First-principles data

HSE12s gives GaMoO4F (space group P4/nmm) (at 4 GPa) (remark: without LO-TO splitting) a highest phonon wavenumber at q = 0 (without LO–TO splitting) of 1076 cm⁻¹.
r2SCAN gives ordered Mg0.2Cd0.8S0.4Se0.6 (space group Imm2) (+3% biaxial strain in the (001) plane) (remark: without LO-TO splitting) a highest phonon wavenumber at q = 0 (without LO–TO splitting) of 319 cm⁻¹.
r2SCAN gives CaAuZn2Si (space group I4mm) (-3.6% uniaxial strain along [100]) (remark: without LO-TO splitting) a highest phonon wavenumber at q = 0 (without LO–TO splitting) of 336 cm⁻¹.
In the lab, unstrained Cu2ZnSnS4 (I-4) shows a highest zone-centre phonon of 352 cm⁻¹ (single crystal, polarised Raman scattering). HSE06 gives Cu2ZnSnS4 (space group I-4) (+2% uniaxial strain along [001]) (remark: without LO-TO splitting) a highest phonon wavenumber at q = 0 (without LO–TO splitting) of 353 cm⁻¹.
HISS gives Y2AgAuTe (space group P-6m2) (at 3 GPa) (remark: without LO-TO splitting) a highest phonon wavenumber at q = 0 (without LO–TO splitting) of 207 cm⁻¹.
PET-OMAD-S+D3(BJ) (machine-learned potential) gives Mg2Al2Te4Se (space group P-3m1) (+0.5% uniaxial strain along [1-100]) (remark: without LO-TO splitting) a highest phonon wavenumber at q = 0 (without LO–TO splitting) of 416 cm⁻¹.
HISS+SOC predicts that NaBiHf2O6 (space group Imm2) (+2% uniaxial strain along [001]) (remark: without LO-TO splitting) has a highest phonon wavenumber at q = 0 (without LO–TO splitting) of 828 cm⁻¹.
r2SCAN+D3(BJ) gives TiAs2O6H2 (space group P-3) (remark: without LO-TO splitting) a highest phonon wavenumber at q = 0 (without LO–TO splitting) of 2301 cm⁻¹.
PBEsol gives Pt3RhCu2Al6 (space group I4mm) (-2% biaxial strain in the (001) plane) (remark: without LO-TO splitting) a highest phonon wavenumber at q = 0 (without LO–TO splitting) of 339 cm⁻¹.
r2SCAN predicts that CoCu5 (space group Cmmm) (on the lattice of PdCu5) (remark: without LO-TO splitting) has a highest phonon wavenumber at q = 0 (without LO–TO splitting) of 235 cm⁻¹.
rVV10 gives InSbSe3 (space group Cmc2_1) (+3% uniaxial strain along [100]) (remark: without LO-TO splitting) a highest phonon wavenumber at q = 0 (without LO–TO splitting) of 199 cm⁻¹.
PBEsol predicts that Ga3GeCN3 (space group Pm) (at 1.5 GPa) (remark: without LO-TO splitting) has a highest phonon wavenumber at q = 0 (without LO–TO splitting) of 743 cm⁻¹.
SevenNet-0 (machine-learned potential) gives NbIr2Cu (space group P4/mmm) (remark: without LO-TO splitting) a highest phonon wavenumber at q = 0 (without LO–TO splitting) of 161 cm⁻¹.
PET-MAD-S 1.6 (machine-learned potential) predicts that Sn2CGe (space group P63mc) (remark: without LO-TO splitting) has a highest phonon wavenumber at q = 0 (without LO–TO splitting) of 570 cm⁻¹.
MACE-MPA-0 (machine-learned potential) predicts that Ni2PtAl3 (space group Cmmm) (on the lattice of Ni2CuAl3) (remark: without LO-TO splitting) has a highest phonon wavenumber at q = 0 (without LO–TO splitting) of 387 cm⁻¹.
PBEsol predicts that Sc3RuGa3Ge2 (space group P-62m) (remark: without LO-TO splitting) has a highest phonon wavenumber at q = 0 (without LO–TO splitting) of 260 cm⁻¹.
HSE06 gives Sc2CSb (space group P6_3/mmc) (remark: without LO-TO splitting) a highest phonon wavenumber at q = 0 (without LO–TO splitting) of 533 cm⁻¹.
In experiments on MgTiO3 (R-3), the highest zone-centre phonon is 714 cm⁻¹ (powder, 293 K, Raman spectroscopy). PET-OMAD-S (machine-learned potential) gives LiNbO3-type MgTiO3 (remark: without LO-TO splitting) a highest phonon wavenumber at q = 0 (without LO–TO splitting) of 772 cm⁻¹.
r2SCAN predicts that YO2 (space group Immm) (remark: without LO-TO splitting) has a highest phonon wavenumber at q = 0 (without LO–TO splitting) of 886 cm⁻¹.
PET-OMAD-S (machine-learned potential) predicts that TaNb2 (space group Cmcm) (remark: without LO-TO splitting) has a highest phonon wavenumber at q = 0 (without LO–TO splitting) of 202 cm⁻¹.
r2SCAN+D3(BJ) gives ordered Ta0.5Nb0.5OBr2I (space group Cm) (+1.6% uniaxial strain along [001]) (remark: without LO-TO splitting) a highest phonon wavenumber at q = 0 (without LO–TO splitting) of 413 cm⁻¹.
PET-MAD-S 1.6+D3(BJ) (machine-learned potential) gives RaGa2Br6 (space group R3) (remark: without LO-TO splitting) a highest phonon wavenumber at q = 0 (without LO–TO splitting) of 308 cm⁻¹.
PET-OMAD-S (machine-learned potential) gives ordered In0.2Ga0.8P (space group I-4) (remark: without LO-TO splitting) a highest phonon wavenumber at q = 0 (without LO–TO splitting) of 367 cm⁻¹.
r2SCAN predicts that Ag2ZnPbS4 (space group I-4) (-1.5% biaxial strain in the (001) plane, other dimensions held) (remark: without LO-TO splitting) has a highest phonon wavenumber at q = 0 (without LO–TO splitting) of 310 cm⁻¹.